Calculated properties

crystal	symmetry	case	functional	remark	highest zone-center phonon frequency [cm⁻¹]	experiment
ordered Mg0.75Zn0.25	Pm-3m, cubic	-	PET-OMat-S (machine-learned potential)	without LO-TO splitting	278	-
FeNi3CuAl3	P4mm, tetragonal	-	PET-OMat-S (machine-learned potential)	without LO-TO splitting	356	-
anatase (titanium dioxide)	-	+3% (001) biaxial strain, out-of-plane dimension fixed	GGA-PBE	without LO-TO splitting	530	unstrained TiO2 (anatase, I41/amd): highest zone-centre phonon = 639 cm⁻¹ (powder, Raman)
YGa2N3	Immm, orthorhombic	-	MACE-MPA-0 (machine-learned potential)	without LO-TO splitting	540	-
Ag2ClI	P4mm	-	GFN1-xTB (tight binding)	doubtful: it relaxed to a cell whose proportions differ from the given one's by over 8%; without LO-TO splitting	187	-
CaCdGeP2	P63mc, hexagonal	[11-20] axis strained by +2%, remaining dimensions unchanged	GGA-PBEsol	without LO-TO splitting	297	-
ilmenite-type lithium niobate	R-3, rhombohedral	P = 8 GPa	GGA-PBEsol	without LO-TO splitting	792	LiNbO3 (R-3) at ambient pressure: highest zone-centre phonon = 738 cm⁻¹ (powder, Raman scattering)
Sn2GeSiO8	P3, trigonal	-	SevenNet-l3i5 (machine-learned potential)	without LO-TO splitting	1044	-